Formula & Space group & Case & Theory & Remark & Result & experiment \\
\hline
LaLuO3 & No. 156 & under 3 GPa & DFT (PBEsol) & - & cell volume per atom 14 Å3/atom & - \\
AsPO2F6 & P-1 & - & PBE0+SOC & - & calculated direct band gap 8.009 eV & - \\
Ca6Pb2NF & No. 225 & - & HSE06 hybrid DFT & - & calculated energy gap 0.6 eV & - \\
SrCaO2 & I41/amd & -1.5% uniaxial strain along [110] & DFT (PBEsol) & - & low-frequency dielectric constant 22 & - \\
Ta3Nb2Zn & No. 123 & - & AM05 & - & average DOS within approximately ±0.2 eV of the Fermi level 0.923 states/eV per atom & - \\
Zr2TiSe3H3I3 & No. 8 & - & DD-RSH-CAM & - & calculated energy gap 2.1 eV & - \\
Li5NBr2 & No. 71 & shear strain of +1.12% between the [010] and [100] directions & PET-OMat-S (machine-learned potential) & - & wavenumber of the lowest-lying optical phonon at the Brillouin zone centre (negative if imaginary) 78.83 cm^-1 & - \\
Hg3Se2Te & No. 156 & - & MS-B86bl & - & cell volume per atom 32 Å3/atom & - \\
Zn3CdO2S2 & No. 5 & - & DFT (PBEsol) & - & cell volume per atom 16 Å3/atom & - \\
Mg5ZnS2Te4 & No. 156 & biaxial ε∥ = +1.2%, (0001) plane & r2SCAN meta-GGA & - & total energy per atom referenced to zero strain 2.135 meV atom⁻¹; mean in-plane stress (negative in compression) 0.968 GPa & - \\
Cu2GaAlSe4 & No. 121 & - & DFT (PBEsol) & - & formation energy per atom -0.5 eV per atom & - \\
Li2Sr2PAs & No. 187 & - & HSE06 hybrid DFT & doubtful: it includes the strain energy of another functional's geometry & formation energy per atom -1.1 eV per atom & - \\
In7N3Sb4 & No. 146 & under 6 GPa & r2SCAN-L & - & calculated energy gap 0.0 eV & - \\
B5P3Sb2 & No. 160 & biaxial ε∥ = +2%, (0001) plane & r2SCAN meta-GGA & - & lattice constant a 3.491 Å; lattice parameter c 41.79 Å; mass per unit volume 4.412 g/cm3; ⟨dNN⟩ 2.037 Å; shortest Sb–neighbor distance in the first coordination shell 2.180 Å; first-shell Sb bond distance (max.) 2.292 Å & - \\
Hf3Ge & No. 221 & - & mBEEF & - & calculated energy gap 0.0 eV & Hf3Ge (P42/n): band gap 0 eV (metallic, no gap) \\
Sc2ZnGeN4 & No. 82 & biaxial ε∥ = +0.8%, (110) plane & DFT (PBEsol) & - & wavenumber of the lowest-lying optical phonon at the Brillouin zone centre (negative if imaginary) 169.8 cm^-1; mean electronic dielectric constant ε∞ 6.675; mean long-wavelength refractive index 2.584 & - \\
L12 Ni3Ge & No. 221 & biaxial ε∥ = -1.5%, (111) plane & r2SCAN meta-GGA & - & avg. Fermi velocity vF 1.555 10⁵ m/s; total energy per atom referenced to zero strain 6.805 meV atom⁻¹; mean in-plane stress (negative in compression) -6.814 GPa & - \\
CrMo2Ru6Si3 & No. 71 & - & r2SCAN meta-GGA & doubtful: it relaxed to a cell whose proportions differ from the given one's by over 8%; without LO-TO splitting & highest optical phonon frequency at Γ 307 cm^-1 & - \\
A15 Ti3Ir & No. 223 & - & vdW-DF-cx & - & cell volume per atom 15 Å3/atom & volume 15.71 Å³/atom (diffraction) \\
SrCaTe2 & No. 123 & - & DFT (PBEsol) & - & calculated direct band gap 1.422 eV & - \\
27R-SiC & R3m & -0.8% biaxial strain in the (0001) plane & r2SCAN meta-GGA & without LO-TO splitting & highest optical phonon frequency at Γ 972 cm^-1 & unstrained SiC (3-layer polytype, F-43m): highest zone-centre phonon 795 cm⁻¹ (Raman) \\
TiV3Mo2Ru2N4 & No. 5 & - & r2SCAN meta-GGA & - & average DOS within approximately ±0.4 eV of the Fermi level 0.620 states/eV per atom; maximum phonon frequency at Γ (simulation cell) 694.2 cm^-1; mixing enthalpy with respect to Imm2 Ti2MoRuN2 and Imm2 V2MoRuN2 8.350 meV atom⁻¹ & - \\
LaAuZn2Sn & No. 44 & - & DFT (PBEsol) & - & average DOS within approximately ±0.2 eV of the Fermi level 0.356 states/eV per atom; direction-averaged ωp 4.983 eV; direction-averaged ρλ 15.35 10⁻¹⁶ Ω m² & - \\
Sb3GaS3Se3 & No. 146 & - & HLE16 & - & CBM effective mass 0.64 mₑ & - \\
CoGa2Se4 & I-42m & - & PBEsol+DMFT & - & maximum long-time d-shell magnetic moment in the paramagnetic phase 2.833 μB; maximum equal-time d-shell moment 2.873 μB & - \\
MgCd5S2Te4 & P3m1 & at 6 GPa & HSE06 hybrid DFT & - & calculated energy gap 1.1 eV & - \\
In2SSe2 & No. 44 & - & DFT (PBEsol) & - & Debye characteristic temperature from elastic data 176.9 K & - \\
GeHfO4 & No. 14 & - & PET-OMAD-S+D3(BJ) (machine-learned potential) & - & G_Hill 112.0 GPa; Young's modulus E in the Hill approximation 288.6 GPa; isotropic Poisson ratio (VRH) 0.288; aggregate compressional wave velocity VP 6.793 km/s; S-wave velocity of the polycrystalline material 3.705 km/s; Debye characteristic temperature from elastic data 558.5 K & - \\
Hg3Zn3Se4Te2 & No. 8 & under 0.5 GPa & r2SCAN meta-GGA & without LO-TO splitting & highest optical phonon frequency at Γ 208 cm^-1 & - \\
GaPSiSe & No. 156 & - & HSE06+D3(BJ) & - & calculated energy gap 1.3 eV & - \\
HfFe4Pd & No. 216 & shear strain of +4.5% between the [110] and [001] directions & DFT (PBEsol) & without LO-TO splitting & highest optical phonon frequency at Γ 376 cm^-1 & - \\
MnB2 & P63/mmc & on the lattice of WB2 & DFT-LDA & - & average DOS within approximately ±0.4 eV of the Fermi level 0.672 states/eV per atom; DOS spin polarization near EF 34.43 %; maximum site-projected spin moment 1.867 μB & unstrained MnB2 (P6/mmm): ordered moment 2.6 μB (powder, for Mn, neutron diffraction) \\